Simulation summary

crystal, symmetry, system, observed, method, remark, result
tetragonal niobyl arsenate (NbAsO5), P4/nmm, -, -, DFT (PBEsol), doubtful: it includes the strain energy of another functional's geometry, E_f -1.9 eV atom⁻¹
zinc-blende SiGe, F-43m, "Al substituting for Si, 1 in 16", -, MS2, doubtful: it includes the strain energy of another functional's geometry, energy of substitution 0.4 eV
monoclinic Ge2STe, Cm, "C replacing Ge (C_Ge) (site 1 of 2), 1 in 18", -, DFT (PBE), doubtful: it includes the strain energy of another functional's geometry, energy of substitution 4.2 eV
tetragonal InPb4Te5, I4/mmm, "(110) surface, 6.4 Å film", -, DFT (PBE), -, DOS within ~0.2 eV of E_F 0.211 states/eV per atom
SnSSe, P2/m, "P substituting for Se, 1 in 8", "SnSSe (alloy, P-3m1): band gap 1.59 eV (nanostructure, diffuse reflectance)", hybrid DFT (HSE06), doubtful, computed largest eigenvalue gap in the neighborhood of the Fermi level 0.684 eV
orthorhombic FeTeSe, Pmn21, -, -, rSCAN, doubtful: it includes the strain energy of another functional's geometry, mixing enthalpy with respect to Pnnm FeTe2 and Pnnm FeSe2 23.35 meV per atom
trigonal zirconium(IV) telluride (ZrTe2), P-3m1, -, -, PBE+D3(BJ), -, DOS within ~0.4 eV of E_F 0.358 states/eV per atom
KSbO2, C2/c, "(001) surface, 9.2 Å film", -, PBE+D3(BJ), doubtful: it includes the strain energy of another functional's geometry, surface energy γ 0.5 J/m2
monoclinic Mg2SnGeO6, Cm, -, -, DFT (PBEsol), doubtful: the cell and its end members may not have kept one structure, mixing enthalpy with respect to Cm MgGeO3 and Cm MgSnO3 9.244 meV per atom
CsCl-type ruthenium monoaluminide, -, "(110) surface, 8.5 Å film", -, DFT (PBEsol), -, DOS within ~0.2 eV of E_F 0.883 states/eV per atom
TaRuNiAl, P4mm, "(110) surface, 10.7 Å film", -, DFT (PBEsol), -, WF 4.6 eV
ScAuSi, P-6m2, "In substituting for Au, 1 in 8", -, PET-OMat-S (machine-learned potential), -, energy of substitution 1.8 eV
HfZrSi2, Pmn21, -, -, PW91, -, DOS within ~0.2 eV of E_F 0.234 states/eV per atom
WTiC2, R-3m, "(10-10) surface, 4.4 Å film", -, DFT-LDA, -, DOS within ~0.2 eV of E_F 0.470 states/eV per atom
In3PAs2, Imm2, -, -, SCAN, doubtful: the gap is so narrow that the bands may be inverted, hole effective mass (harmonic mean over directions) 0.053 m_0
BiP2V3C6, -, two-dimensional (2D) nanosheet, -, optB88-vdW, doubtful: it includes the strain energy of another functional's geometry, E_mix (reference: BiVC2 and PVC2 sheets of the same type) -81.70 meV per atom
trigonal YIn2N3, P-3m1, -, -, DFT (PBEsol), -, a-axis length 3.366 Å; c-axis length 8.001 Å
HfZr3Si4, Pm, -, -, DFT-LDA, -, DOS within ~0.4 eV of E_F 0.294 states/eV per atom
hexagonal TaMoS4, P-6m2, "neutral Mo vacancy (V_Mo), 24-atom cell", -, PBE+D3(BJ), doubtful, DOS within ~0.4 eV of E_F 0.680 states/eV per atom
marcasite-type ruthenium diarsenide, Pnnm, "(100) surface, 10.9 Å film", -, DFT (PBEsol), -, avg. NN distance r_NN 2.393 Å; height difference between the highest and lowest nuclei in the film 9.991 Å; shortest nearest-neighbor distance 2.353 Å
monoclinic Ga2Al2N3As, Cm, -, -, DFT (r2SCAN), -, DOS within ~0.4 eV of E_F 0.043 states/eV per atom
KAlMo2O8, P-3m1, -, -, HSE06@PBE, -, computed minimum direct band gap 5.790 eV
triclinic Y2Sc4AlGaN8, P1, -, -, DFT-LDA, doubtful: it includes the strain energy of another functional's geometry, E_f -2.1 eV atom⁻¹
GeSi5N8, R-3m, "neutral Si vacancy (6-fold site), 28-atom cell", -, DFT (r2SCAN), -, total magnetization of the cell 3.994 Bohr magnetons; largest on-site spin moment 0.485 Bohr magnetons